DFT results

crystal & symmetry & system & functional & remark & result & experiment \\
\hline
(0001)-oriented C40 niobium disilicide surface & - & t_film = 8.8 Å & DFT-PBEsol & - & mean nearest-neighbour distance 2.564 Å; distance between the top and bottom atomic planes of the slab 6.602 Å; shortest interatomic distance d_min 2.541 Å & - \\
Ge7S2SeTe4 & No. 8 & neutral Ge-site vacancy (site 6 of 7), vs. pure elements, 42 atoms/cell & DFT (LDA) & doubtful: it includes the strain energy of another functional's geometry & formation energy 0.82 eV & - \\
(11-20)-oriented InGaAs2 surface & No. 156 & t_film = 8.4 Å & DFT-PBEsol & doubtful: it includes the strain energy of another functional's geometry & surface energy 0.48 J/m^2 & - \\
zirconium orthogermanate & No. 65 & - & rigid-ion Morse (force field) & without LO-TO splitting & highest optical phonon frequency at Γ 956 1/cm & ZrGeO4 (I41/a): highest zone-centre phonon = 802 cm⁻¹ (powder, Raman spectroscopy) \\